Simulation summary

hexagonal IrRh<sub>2</sub>Co<sub>9</sub> (space group P-62m) by DFT-PBE (remark: doubtful: the average over energy may be far from the value at the Fermi level itself, and can even change the other way) => N(E) within ~0.4 eV of E<sub>F</sub> 1.125 states/eV per atom
trigonal Zn<sub>6</sub>S<sub>3</sub>SeTe<sub>2</sub> (space group P3m1) by PET-OMat-S (machine-learned potential) => lowest zone-centre optic mode frequency (negative when imaginary) 26.29 cm-1
rhombohedral ordered In<sub>0.4</sub>Ga<sub>0.6</sub>P (space group R3m), -2.25% biaxial strain parallel to (0001) by DFT-PBEsol => volume per atom 21.5 Å^3/atom
orthorhombic HfSi<sub>2</sub>O<sub>6</sub> (space group C222) by DFT-PBE (remark: doubtful: it includes the strain energy of another functional's geometry) => E<sub>f</sub> -2.93 eV per atom
tetragonal LiNaO (space group P4/nmm), -2.4% biaxial strain parallel to (001) by DFT-PBEsol => lowest zone-centre optic mode frequency (negative when imaginary) 198.3 cm-1, average electronic part of the relative permittivity 2.963
tetragonal LaFe<sub>4</sub>Sn<sub>2</sub> (space group P4<sub>2</sub>/mnm) by DFT-PBE => largest single-site spin moment (m<sub>max</sub>) 2.340 Bohr magnetons
orthorhombic ordered Ge<sub>0.25</sub>Si<sub>0.75</sub> (space group Fmm2), [001] axis strained uniaxially by -1% by DFT-PBEsol => volume per atom 21.9 Å^3/atom
ordered WS<sub>0.5</sub>Se<sub>1.5</sub>, two-dimensional (2D) nanosheet, in-plane uniaxial ε = +1.6%, ⊥ shortest lattice translation, other dimensions kept constant by DFT-PBEsol => hole conductivity effective mass (directional harmonic mean) 0.430 m₀, E(ε) − E(0) 2.947 meV per atom, uniaxial stress as force per unit width (positive for tension) 2.046 N/m
In5AlP6 (space group Cm) by RPBE => effective mass of electrons 0.09 m₀
β-salt of tartar by HSE06@PBE => calculated min. direct gap 5.874 eV
anti-NiAs-type niobium(III) nitride by DFT-PBE => basal-plane resistivity scaling figure of merit (ρ<sub>0λ</sub>) 25.60 10⁻¹⁶ Ω m², ρλ along the c-axis 17.13 10⁻¹⁶ Ω m²
orthorhombic Sr<sub>2</sub>YInSe<sub>5</sub> (space group Cmc2<sub>1</sub>) by DFT-PBEsol => hole conductivity effective mass (directional harmonic mean) 0.519 m₀
2H-stannic sulfide, -0.8% biaxial strain parallel to (0001) by PBE+D3(BJ) => E(ε) − E(0) 1.397 meV per atom, direction-averaged in-plane stress σ<sub>ip</sub> (positive for tension) -1.212 GPa
tetragonal LaYGa<sub>2</sub>O<sub>6</sub> (space group P4/mmm), 2 GPa by DFT-PBEsol => ΔV/V -0.979 %
wurtzite gallium mononitride by GFN1-xTB (tight binding) => Hill-averaged shear modulus G<sub>H</sub> 52.91 GPa, isotropic Young's modulus in the Voigt–Reuss–Hill (VRH) scheme 134.4 GPa, c<sub>11</sub> 175.4 GPa, c<sub>12</sub> 64.33 GPa, c<sub>13</sub> 49.37 GPa, c<sub>33</sub> 201.2 GPa [experiment: shear modulus 121 GPa (wurtzite, single crystal, indentation), Young's modulus 287 GPa (wurtzite), C11 390 GPa (single crystal, 300 K), C12 145 GPa (wurtzite), C13 106 GPa (wurtzite, single crystal, bulk), C33 379 GPa (wurtzite)]
trigonal TiWS<sub>3</sub>Se (space group P3m1), +1.5% biaxial strain parallel to (0001) by PBE+D3(BJ) => ε<sub>zz</sub> (z normal to the (0001) plane) -0.549 %